Simulation summary

crystal & symmetry & case & functional & remark & maximum local spin moment [μB] & measured \\
\hline
VOCl & Pmmn & Se substituting for Cl, under +1.5% of biaxial strain in the (001) plane, 25% Se & LDA+U & doubtful: the result may have an error that comes from the set-up or the analysis & 1.449 & - \\
Cs3CoF6 & Fm-3m & - & DFT (r2SCAN) & not the ground state & 3.116 & - \\
thortveitite-type Mn2V2O7 & - & - & SCAN & - & 4.354 & Mn2V2O7 (alpha, triclinic, P-1): ordered moment = 5.19 μB (single crystal, for Mn, 4 K, single-crystal neutron diffraction refinement) \\
Co2NiCl5Br & Cm & - & DFT (PBEsol) & - & 2.428 & - \\
MgCr2Se4 & Fd-3m & - & mBJ & - & 2.863 & - \\
EuMnCoAs2 & I-4m2 & - & DFT (r2SCAN) & - & 6.766 & - \\
rhombohedral Sb2Se3 & R-3m & neutral V_Se (6-fold site), 35 atoms per supercell & r2SCAN+rVV10 & - & 0.000 & - \\
Li4CuCoO4 & P2/m & neutral Cu_Co, 40 atoms per supercell & DFT (PBE) & - & 1.062 & - \\
spinel Ni2GeO4 & - & - & DFT (PBEsol) & doubtful & 0.001 & ordered moment = 2.2 μB (cubic, for Ni, 4.2 K) \\
KVH3 & Pm-3m & - & RPBE & - & 2.540 & - \\
CsCrCl3 & C2/m & - & hybrid DFT (HSE06) & not the ground state & 3.427 & CsCrCl3 (phase not stated): ordered moment = 3.2 μB (for Cr, neutron diffraction) \\
NaNdS2 & R-3m & - & WC & - & 3.066 & - \\
orthorhombic SrRuO3 & - & (0 0 1) facet, 5.6 Å thick film & DFT (PBE) & doubtful: differences from other cells or methods may come from unequal k-meshes, smearings or other settings & 0.931 & - \\
NbMnC & Pnc2 & - & hybrid DFT (HSE06) & - & 3.060 & - \\
AlPO4 & I-4 & neutral V_P, biaxial ε∥ = -1% on (001), 48 atoms/cell & DFT (PBEsol) & doubtful & 1.031 & - \\
MnAlO3 & P-1 & - & PBE+U & - & 3.725 & - \\
Ni2O3 & R-3c & (0001) facet, 6.6 Å thick film & DFT (r2SCAN) & - & 1.225 & - \\
MnWO4 & P2/c & (0 0 1) facet, 5.0 Å thick film & DFT (PBE) & - & 4.464 & - \\
awaruite (Ni3Fe) & - & (1 1 1) facet, 8.2 Å thick film & DFT (PBE) & - & 2.958 & - \\
rutile MnF2 & - & - & DFT (r2SCAN) & - & 4.604 & ordered moment = 4.98 μB (rutile, for Mn, extrapolated to 0 K) \\
MgCd3S4 & R3m & Cu_Mg, substituted fraction x = 1/4 & DFT (PBE) & - & 0.323 & - \\
CoS2 & Pa-3 & (0 0 1) facet, 5.4 Å thick film & DFT (PBEsol) & - & 0.798 & - \\
SnPb2Si3Ge6 & P31m & neutral V_Pb, 36 atoms per supercell & DFT-LDA & - & 0.000 & - \\
Sr2MnO4 & - & (001)-cut slab, roughly 12 Å in thickness, outermost Sr sites occupied by Ca & DFT (PBE) & - & 2.617 & - \\